With DFT-HSE06, we obtain for TaS2Br2 (No. 70) a calculated lowest direct bandgap of 2.51 eV.

Calculations on Rb2Li4O3 (No. 139) with G0W0 with spin-orbit coupling yield a calculated E_gap of 3.99 eV.

Calculations on BaSc8As4Se6 (No. 11) with DFT-r2SCAN yield a net magnetic moment μ of 0.00 Bohr magnetons per atom.

With DFT-r2SCAN, we obtain for Ti3AlC4 (No. 221) a compression modulus of 246 GPa.

With DFT-r2SCAN, we obtain for BaAgO2 (No. 62) a formation energy from the elements of -1.56 eV per atom.

Calculations on HfTi2O6 (No. 162) with DFT-r2SCAN yield a formation energy from the elements of -3.45 eV per atom.

Calculations on Li2Mg2Hf3N6 (R-3m) with DFT-HSE06 yield a calculated E_gap of 2.34 eV.

With r2SCAN+rVV10, we obtain for Cr2ZrTe4 (No. 164) an elongation of the Wulff polyhedron of 1, a Wulff shape flatness of 3.39, a fractional area of the dominant set of symmetry-equivalent faces on the Wulff polyhedron of 61 %, a mean specific surface energy of the Wulff polyhedron of 0.38 J/m^2, a formation energy of a 5 nm nanoparticle of -0.498 eV per atom and a particle sphericity from the Wulff construction of 0.72.

Calculations on ordered ZrCoGa1.5Al3.5 (No. 28) (pH: 7) with a Pourbaix diagram (r2SCAN, with tabulated energies of ions and oxides) yield a Gibbs free energy relative to the stable Pourbaix phases at 0 V and pH 7 of 2.96 eV per atom, a proportion of atoms other than O and H forming aqueous or gaseous species at 0 V and pH 7 of 14 % and a volume ratio of oxygen-containing solid products to the parent phase at pH 7 and 0 V of 2.2.

With DFT-r2SCAN, we obtain for SbB4As3O16 (No. 146) a net magnetic moment μ of 0.00 Bohr magnetons per atom.

Calculations on Ag2BeSnTe4 (No. 121) with r2SCAN+rVV10 yield a formation energy from the elements of -0.18 eV per atom.

Calculations on the Ti9O2N4 (11-20) surface (No. 165) with DFT-r2SCAN yield a vacuum work function of 3.48 eV.

With DFT-r2SCAN, we obtain for Ti2FeCo3Si2 (Pn-3m) a site magnetic moment (max.) of 1.04 Bohr magnetons, a magnetization of 0.38 T, a Fermi-level spin polarization magnitude of 100 % and a ferromagnetic stabilization energy relative to the lowest competing magnetic order of 49 meV per magnetic atom.

With r2SCAN+U, we obtain for Ba16Ni15MnO32 (No. 10) a formation energy from the elements of -2.03 eV per atom.

With DFT-r2SCAN, we obtain for TaCoPtZn (No. 216) a formation energy from the elements of -0.44 eV per atom.

Calculations on ordered Mg0.75Zn0.25O (No. 194) with DFT-HSE06 yield a net magnetic moment μ of 0.00 Bohr magnetons per atom.